{"compound": "YbNiH3", "space_group": "Pm-3m", "method": "r²SCAN", "bulk modulus [GPa]": 115}
{"compound": "KNa₂LaPd₆B₂", "space_group": "R3̄m", "method": "r²SCAN", "V/N [Å³ per atom]": 22.5}
{"compound": "Hf₄Zr₂Sn₃N₄", "space_group": "Pmm2", "method": "r²SCAN", "shear modulus G [GPa]": 88, "Young's modulus [GPa]": 221}
{"compound": "Ra₄TiO₆", "space_group": "R3̄c", "method": "r²SCAN", "shear modulus G [GPa]": 37, "Young's modulus [GPa]": 94}
{"compound": "Mo₁₇FeSi₃₆", "space_group": "P4/mmm", "method": "r²SCAN", "largest atom-resolved magnetic moment [μB]": 1.92, "Js [T]": 0.00, "abs(P(EF)) [%]": 0.00, "min(E_non-FM) − EFM [meV per magnetic atom]": -16}
{"compound": "TlSnNb₂S₄", "space_group": "P6̄m2", "method": "r2SCAN+rVV10", "shear modulus G [GPa]": 33, "Young's modulus [GPa]": 86}
{"compound": "SnGe₂Si", "space_group": "I4̄2d", "system": "(001) facet", "method": "r²SCAN", "remark": "may be polar", "surface energy γ [J/m2]": 0.99}
{"compound": "SrAl₂SiC", "space_group": "Cmcm", "method": "r²SCAN", "net spin moment [Bohr magnetons per atom]": 0.00}
{"compound": "KGd(CO₃)₂", "space_group": "C2/c", "method": "HSE", "calculated band gap [eV]": 5.70}
{"compound": "V₄CoNi₃Cu₄", "space_group": "Pm", "method": "r²SCAN", "largest atom-resolved magnetic moment [μB]": 0.82, "Js [T]": 0.00, "abs(P(EF)) [%]": 0.00}
{"compound": "inverse spinel MgGa₂O₄", "space_group": "Imma", "system": "H interstitial defect", "method": "derived from HSE06, and from the study of a defect (r2SCAN, against HSE06's band edges)", "energy of formation of singly positively charged hydrogen with the Fermi energy at the hydrogen donor level [eV]": 2.49}
{"compound": "Ca₄ScSn₃", "space_group": "I4/mcm", "method": "r²SCAN", "V/N [Å³ per atom]": 29.2}
{"compound": "monoclinic Gd₂MoO₆", "method": "HSE06, on the structure from r2SCAN, of the electrons alone, at long wavelengths", "birefringence": 0.072, "refractive index (RI)": 2.052}
{"compound": "YCuTe₂", "space_group": "P3̄m1", "method": "r2SCAN+D4", "volumetric mass density [g/cm³]": 5.93, "E_hull (compound itself excluded from the hull) [meV per atom]": 103}
{"compound": "MgGa₂GeO₆", "space_group": "R3", "method": "r²SCAN", "formation energy per atom [eV/atom]": -2.17}
{"compound": "Li₃Ag₂AuGa₄Al₂O₁₂", "space_group": "C2/m", "method": "r²SCAN", "E_hull (compound itself excluded from the hull) [meV per atom]": 24}
{"compound": "TiWFe4BeSi", "space_group": "I41md", "system": "(211) surface, no spin", "method": "r²SCAN", "remark": "may be polar", "surface energy γ [J/m2]": 3.61}
{"compound": "pyrite-type MgSe2", "space_group": "Pa-3", "method": "r²SCAN", "net spin moment [Bohr magnetons per atom]": 0.00}
{"compound": "Ca₃Ga₃TaSi₂O₁₄", "space_group": "P321", "method": "r²SCAN", "static dielectric constant κ": 23.7, "expt.": "static permittivity 15.31 (in the basal plane, 296 K, clamped)"}
{"compound": "Ga₂TaSbO₈", "space_group": "P2/c", "method": "r²SCAN", "net spin moment [Bohr magnetons per atom]": 0.00}
{"compound": "Ag24BiO4(PO4)7", "space_group": "I23", "method": "r2SCANh", "net spin moment [Bohr magnetons per atom]": 0.00}
{"compound": "ScH2I", "space_group": "P21/c", "method": "r²SCAN", "bulk modulus [GPa]": 17}
{"compound": "TaNi₅PdTe₂", "space_group": "C2/m", "system": "(100) facet, no spin", "method": "r²SCAN", "vacuum work function [eV]": 4.07}
{"compound": "Ba₃SnS₅", "space_group": "I4/mcm", "method": "HSE", "calculated band gap [eV]": 2.71}